DFT results

We ran r2SCAN meta-GGA on La8Pd2Se2S3O in C2/m (at 1.5 GPa) and found that its volume per atom is 25.4 A^3/atom.
We ran r2SCAN meta-GGA on Hg3MgS2Se2 in Cmm2, orthorhombic and found that its electron effective mass is 0.06 m_0.
We ran r2SCAN meta-GGA on RuNi5Cu2 in P-6m2 and found that its density of states within about 0.2 eV of the Fermi energy is 1.183 states/eV per atom, its spin polarization P close to the Fermi level is -62.97 % and its largest on-site spin moment is 0.781 μB.
We ran PET-OMAD-S (machine-learned potential) on V2W2Mo3 in C2/m and found that its arithmetic mean of the Voigt and Reuss shear moduli is 89.41 GPa, its Young's modulus (Voigt–Reuss–Hill average) is 239.5 GPa, its Poisson's ratio (Hill) is 0.339, its aggregate compressional wave velocity VP is 5.498 km/s, its isotropic aggregate VS is 2.711 km/s and its Debye temperature from elastic constants is 369.4 K.
We ran PET-OMAD-S (machine-learned potential) on MgPb4SSe4 in I4/m, tetragonal (remark: without LO-TO splitting) and found that its maximum zone-center phonon frequency (no LO-TO splitting) is 213 cm⁻¹.
When SnZrGe2O8 in P-42m is calculated with r2SCAN meta-GGA, the volume per atom is 10.7 A^3/atom.
When MoZrSnSe6 in P312, trigonal is calculated with rev-vdW-DF2, the bulk modulus K is 38 GPa.
We ran PET-MAD-S 1.6 (machine-learned potential) on Si in C2/m (+3.6% biaxial strain in the (010) plane) and found that its frequency of the lowest Γ-point optical mode (negative values denote imaginary frequencies) is 127.6 cm⁻¹.
We ran DFT-LDA on In3Ga2AsSb4 in R3m, rhombohedral (remark: doubtful: it includes the strain energy of another functional's geometry) and found that its E_form is -0.10 eV per atom.
When an isolated sheet of PuBr3 (plutonium tribromide) is calculated with PBEsol+SOC, the net magnetic moment μ is 1.17 μB per atom.
We ran HSEsol on RhBiS in P213, cubic (at 3 GPa) and found that its calculated minimum direct energy gap is 1.282 eV.
We ran CAM-B3LYP on 1T-platinum disulfide and found that its calculated Eg is 3.47 eV. Experimentally, it has a band gap of 0.7 eV (powder, quoted from Hulliger).